Calculated properties

crystal & space group & system & lab value & method & remark & result \\
\hline
1T-NbTe2 & P-3m1 & -1% uniaxial strain along [1-100] & unstrained NbTe2 (C2/m): volume = 26.20 Å³/atom (diffraction) & rVV10 & - & V/N 27.8 A^3/atom \\
BaLaNO & R3m & - & - & DFT-PBEsol & without LO-TO splitting & highest-frequency Γ mode without LO–TO splitting 444 1/cm \\
NbW & Fd-3m & - & - & DFT (LDA) & - & density of states within about 0.2 eV of the Fermi energy 0.577 states/eV per atom; Fermi velocity averaged over the Fermi surface 8.202 10⁵ m/s \\
Al$_4$GaInP$_2$As$_4$ & Cm, monoclinic & - & - & DFT-PBEsol & - & lowest zone-centre optic mode frequency (negative when imaginary) 63.22 1/cm; mean high-frequency relative permittivity 10.14; isotropically averaged refractive index n(λ → ∞) 3.184 \\
PtTe$_{2}$ & I4/mmm, no. 139 & - & PtTe2 (CdI2 type, P-3m1): density = 9.8 g/cm³ (single crystal, slightly Pt-deficient, trace S, hydrostatic weighing) & rVV10 & - & ρ 8.982 g/cc; average nearest-neighbor distance 2.738 Å; a 4.117 Å; lattice parameter c 19.64 Å; average Pt-site bond length (5 nearest neighbors) 2.860 Å \\
CrMn$_{2}$Ga & Fm$\bar{3}$m, no. 225 & +2.4% biaxial strain parallel to (001), zero out-of-plane strain & - & DFT-r2SCAN & doubtful: the run may have ended in a false, metastable or unconverged electronic or spin state & net spin moment 2.84 μ_B/atom \\
SnAg$_2$BeSe$_4$ & I$\bar{4}$, tetragonal & - & - & DFT-PBEsol & doubtful & κ$_{L}$ (⊥ c, 300 K) 1.266 W/m·K \\
Ba$_{4}$BiAsO$_{8}$ & Cmmm, no. 65 & +1.5% [100] uniaxial strain, lateral dimensions fixed & - & MACE-MPA-0 (machine-learned potential) & - & total energy per atom referenced to zero strain 1.569 meV per atom; axial stress under uniaxial loading (tensile positive) 1.865 GPa \\
Be$_{2}$Zn$_{3}$S$_{4}$Te & R3m, no. 160 & - & - & DFT-PBEsol & without LO-TO splitting & highest-frequency Γ mode without LO–TO splitting 620 1/cm \\
WHfSi2 & P21/m & - & - & DFT-HSE06 & - & density of states within about 0.2 eV of the Fermi energy 0.172 states/eV per atom \\
glaserite-type Cs$_{3}$NaMo$_{2}$O$_{8}$ & - & - & - & DFT-PBEsol & - & mean high-frequency relative permittivity 2.935; isotropically averaged refractive index n(λ → ∞) 1.713; optical birefringence (extraordinary minus ordinary) 0.039 \\
LiZrRuSb & F-43m & - & - & SCAN+rVV10 & - & hole effective mass (harmonic mean over directions) 0.627 m₀ \\
Lu2WO6 & I-42m & - & - & DFT-r2SCAN & doubtful & hole effective mass (harmonic mean over directions) 2.051 m₀ \\
Sn$_{3}$SSe$_{2}$ & C2/m, no. 12 & - & - & PET-OMat-S (machine-learned potential) & - & Hill shear modulus 22.62 GPa; modulus of elasticity (Hill average) 58.95 GPa; Hill-averaged Poisson ratio 0.303; polycrystalline longitudinal sound velocity 3.769 km/s; transverse elastic wave velocity in the polycrystal 2.004 km/s; θ$_{D}$^el 222.7 K \\
V$_{2}$AuCu & P4/mmm, no. 123 & - & - & DFT-PBEsol & - & θ$_{D}$^el 381.6 K \\
Mg$_{3}$Co$_{2}$Ga & P4/mmm, no. 123 & - & - & DFT-HSE06 & doubtful: it relaxed to a cell whose proportions differ from the given one's by over 8%; without LO-TO splitting & highest-frequency Γ mode without LO–TO splitting 264 1/cm \\